{"compound": "CsRbCu2S4", "space_group": "Amm2", "system": "superlattice with 1/1 periodicity", "method": "r2SCAN meta-GGA", "theoretical density [g cm⁻³]": 2.910, "average nearest-neighbor distance ⟨dNN⟩ [angstrom]": 2.510, "a-axis lattice constant [angstrom]": 6.641, "b-axis lattice constant [angstrom]": 6.028, "lattice constant c [angstrom]": 13.51, "average bond length from Cs to its 8 closest atoms [angstrom]": 3.584}
{"compound": "MnFeCo2Pt2Ni2", "space_group": "P4mm", "system": "1 + 1 superlattice", "method": "PET-OMat-S (machine-learned potential)", "Debye temperature (elastic) [K]": 380.6}
{"compound": "SnBiSbTe4", "system": "ultrathin sheet, bilayer, 180° twist, Te on top of Sb", "method": "rev-vdW-DF2", "valence band maximum below the vacuum level [eV]": 5.00}
{"compound": "TaS2", "system": "sheet", "method": "GGA-PBE", "remark": "doubtful: it includes the strain energy of another functional's geometry", "formation energy [eV atom⁻¹]": -1.04}
{"compound": "Sr6SnGeO2", "space_group": "Pmma", "system": "superlattice with 2/2 periodicity", "method": "GGA-PBEsol", "remark": "doubtful", "G_VRH [GPa]": 36.03, "Young's modulus (Voigt–Reuss–Hill average) [GPa]": 87.09, "νH": 0.208, "longitudinal wave velocity of the polycrystalline aggregate [km/s]": 4.494, "polycrystalline transverse sound velocity [km/s]": 2.727, "Debye temperature (elastic) [K]": 304.1}
{"compound": "Cu2AgIn", "space_group": "P4/mmm", "method": "GGA-PBEsol", "theoretical density [g cm⁻³]": 9.669, "average nearest-neighbor distance ⟨dNN⟩ [angstrom]": 2.723, "a-axis lattice constant [angstrom]": 4.083, "lattice constant c [angstrom]": 3.604, "average bond length from Cu to its 12 closest atoms [angstrom]": 2.778}
{"compound": "GeSSe", "system": "ultrathin sheet, bilayer, 180° twist, Se on top of S", "method": "PBE+D3(BJ)", "calculated band gap [eV]": 0.00}
{"compound": "HfVO4", "space_group": "Cmmm", "system": "superlattice with 1/1 periodicity", "method": "r2SCAN meta-GGA", "net magnetic moment μ [μ_B/atom]": 0.17}
{"compound": "SbAsFeGaO6", "space_group": "R3", "system": "superlattice with 1/1 periodicity", "method": "GGA-PBE", "remark": "not the ground state", "formation energy [eV atom⁻¹]": -1.29}
{"compound": "NiPdSi2", "space_group": "P2_1/m", "method": "GGA-PBE", "calculated band gap [eV]": 0.00}
{"compound": "Al3Ga3P2As2Sb2", "space_group": "Pc", "system": "superlattice with 2/2 periodicity", "method": "GGA-PBE", "remark": "doubtful: it includes the strain energy of another functional's geometry", "formation energy [eV atom⁻¹]": -0.30}
{"compound": "MgLaScO4", "space_group": "P4/nmm", "system": "superlattice with 2/2 periodicity", "method": "GGA-PBEsol", "directionally averaged hole effective mass (harmonic mean) [mₑ]": 1.971}
{"compound": "HfTiMo2CN3", "space_group": "P3m1", "system": "1 + 1 superlattice", "method": "r2SCAN meta-GGA", "remark": "doubtful: it includes the strain energy of another functional's geometry", "formation energy [eV atom⁻¹]": -0.81}
{"compound": "Li2NbBiO6", "space_group": "R-3", "system": "superlattice with 1/1 periodicity", "method": "SevenNet-0 (machine-learned potential)", "formation energy [eV atom⁻¹]": -1.83}
{"compound": "thallium(I) oxide", "system": "ultrathin sheet", "method": "r2SCAN meta-GGA", "valence band maximum below the vacuum level [eV]": 5.01}
{"compound": "cubic aluminum antimonide", "observed": "formation enthalpy = -50.4 kJ/mol", "method": "GGA-PBEsol", "formation energy [eV atom⁻¹]": -0.11}